Lattice constant c: theory against experiment

AgTlI2 (I4/mcm). Measurements give 7.66 Å (diffraction). Calculations give 7.767 Å with r2SCAN, 7.574 Å with PBEsol and 7.817 Å with HSE06.

LiNbO3 (R3c). In the lab it is 13.863 Å (ferroelectric, single crystal, hexagonal axes), 13.867 Å (298 K), 13.86 Å (hexagonal, single crystal) and 13.864 Å (single crystal, congruent composition, Li/Nb = 0.944). Calculations give 13.69 Å with LDA.

CdI2 (R-3m). Experiment gives 102.53 Å (diffraction). Calculations give 105.8 Å with HSE06+D3.

LaCo3Ga2 (P6/mmm). Experiment gives 4.176 Å (HoNi2.6Ga2.4 type). Calculations give 3.852 Å with PBE and 4.009 Å with r2SCAN.

Fe2TlSe2 (I4/mmm). Measurements give 14 Å. Calculations give 15 Å with PBEsol.

KOsF6 (R-3). Measurements give 7.487 Å (diffraction). Calculations give 7.631 Å with HSE06, 7.324 Å with r2SCAN and 7.397 Å with PBEsol.

dolomite-type SrB2SnO6. Measurements give 16.768 Å (diffraction). Calculations give 17.11 Å with PBE, 16.81 Å with PBEsol and 16.84 Å with r2SCAN.

BaNb4O6 (P4/mmm). Measurements give 8.213 Å (X-ray diffraction). Calculations give 8.215 Å with r2SCAN.